First-principles data

crystal	space group	case	functional	remark	result	experimental value
orthorhombic TaVCN	Pmm2, #25	[100] axis strained uniaxially by +0.75%	rSCAN	-	density of states within about 0.2 eV of the Fermi energy 0.644 states/eV per atom	-
monoclinic ordered HfSe1.75Te0.25	Pm, #6	ε_biax = +3% in the (001) plane, all other strains zero	rev-vdW-DF2	doubtful: the gap is so narrow that the bands may be crossed or inverted	calculated band-gap energy 0.14 eV	-
cubic Li2AuIn	F-43m, #216	at 5 GPa	GGA-PBE	-	lowest zone-center optical phonon frequency (negative if imaginary) 138.0 1/cm	-
BaSrTi2O6	Fm-3m	-	GGA-PBE	-	average electron effective mass 0.57 mₑ	-
tetragonal NaSb	P4/mmm, #123	-1% biaxial strain parallel to (001)	GGA-PBEsol	-	mean atomic volume 24.8 Å³/atom	unstrained NaSb (P21/c): volume 29.80 Å³/atom (diffraction)
trigonal B2NP	P3m1, #156	-	GGA-PBE	-	cell length a 2.898 Å; lattice parameter c 4.873 Å; D_calc 3.120 g/cm3; mean NN distance 1.700 Å	-
monoclinic ZrPtS4	C2/m, #12	+1.5% biaxial strain parallel to (100)	PBE+D3(BJ)	-	mean atomic volume 20.4 Å³/atom	-
cubic double perovskite La2MnCoO6	Fm-3m, #225	-	GGA-PBE	-	density of states within about 0.2 eV of the Fermi energy 0.467 states/eV per atom; highest spin moment of any atom 2.555 μB	-
Li2TaNbO6	R3	+2.4% uniaxial strain along [11-20]	GGA-PBEsol	-	mean transverse normal strain -0.465 %	-
ordered HfS1.5Se0.5	-	free-standing 2D crystal	PBEsol+SOC	doubtful: it includes the strain energy of another functional's geometry	ΔE_f -1.51 eV/atom	-
ReAl6	Cmcm	-	revPBE	-	density of states within about 0.4 eV of the Fermi energy 0.245 states/eV per atom	-
tetragonal Sr2TiVO6	P4/mmm, #123	+1.6% biaxial strain parallel to (100)	GGA-PBE	-	mean atomic volume 12.2 Å³/atom	-
rhombohedral ordered Sn0.5Ge0.5S0.5Se0.5	R3m, #160	-	DFT-LDA	-	bulk elastic modulus 52 GPa	-
hexagonal TaPbS2	P63/mmc, #194	-	GGA-PBE	-	lowest zone-center optical phonon frequency (negative if imaginary) 15.85 1/cm	-
half-Heusler TiCoSb	-	at 2 GPa	LDA+U+SOC	-	mean atomic volume 15.5 Å³/atom	-
hexagonal SiO2	P6222, #180	-	PBE+D3(BJ)	doubtful	reciprocal of the direction-averaged inverse hole effective mass 2.806 mₑ	-
cubic SrTiO3	Pm-3m, #221	-0.75% biaxial strain parallel to (001)	r²SCAN	-	average electron effective mass 0.60 mₑ	SrTiO3 (Pm-3m): electron mass 1.5 mₑ (a cyclotron mass, at a low temperature, by quantum oscillations, on electron-doped single crystals)
Ir2Ni6TiSi3	Pm	-	GGA-PBEsol	-	mean atomic volume 11.7 Å³/atom	-
monoclinic SnSSe	C2/m, #12	-	PBE0@PBE	-	calculated smallest direct gap 2.352 eV	-
orthorhombic K2FeO3	Cmcm, #63	-	GGA-PBEsol	-	net spin moment 0.00 μB/atom	-
tetragonal Pb2CoZnO4	P4/mmm, #123	-	r²SCAN	-	density of states within about 0.2 eV of the Fermi energy 0.293 states/eV per atom; electron spin polarization in an energy window around E_F -53.74 %; highest spin moment of any atom 2.177 μB	-
θ-Ni2Si	P63/mmc	at 10 GPa	r²SCAN	-	density of states within about 0.2 eV of the Fermi energy 0.521 states/eV per atom	-
trigonal ordered ZnS0.5Se0.25Te0.25	P3m1, #156	P3m1-type order, 40% pairs of dissimilar atoms	GGA-PBEsol	doubtful: it includes the strain energy of another functional's geometry	configurational energy relative to the ordered P3m1 structure containing 20% unlike pairs 0.872 meV per atom	-
rhombohedral Y2Ni3PCl	R3m, #160	[0001] axis strained uniaxially by +2%	GGA-PBE	-	mean atomic volume 17.7 Å³/atom	-
tetragonal ordered GaP0.2As0.8	I-4, #82	-	mBJ	-	average electron effective mass 0.09 mₑ	-
cubic Fe4N	Pm-3m, #221	[001] axis strained uniaxially by -0.5%	GGA-PBEsol	doubtful	net spin moment 1.57 μB/atom	unstrained Fe4N (Pm-3m): saturation moment per atom 1.8 μB (approximate, magnetometer)
rhombohedral LiZn	R-3m, #166	at 6 GPa	AM05	-	mean atomic volume 12.5 Å³/atom	LiZn (Fd-3m) at ambient pressure: volume 15.14 Å³/atom (diffraction)
orthorhombic AuGaF4	Cmmm, #65	-	DFT-LDA	-	mean atomic volume 13.7 Å³/atom	-
FeB-type TiSi	Pnma, #62	[010] axis strained uniaxially by +3%	GGA-PBE	without LO-TO splitting	top zone-centre optical mode 425 1/cm	-
Sr2BiTaO6	P21/c	-	vdW-DF-C09	-	mean atomic volume 14.9 Å³/atom	-
LaAlO3	P3m1	-	r²SCAN	-	calculated band-gap energy 2.62 eV	LaAlO3 (amorphous): band gap 5.6 eV
orthorhombic ordered SrCuSi0.5Ge0.5	Pmm2, #25	+1% biaxial strain parallel to (001)	GGA-PBEsol	-	first-shell Sr bond distance (max.) 3.353 Å; strain component in the direction normal to (001) -0.961 %	-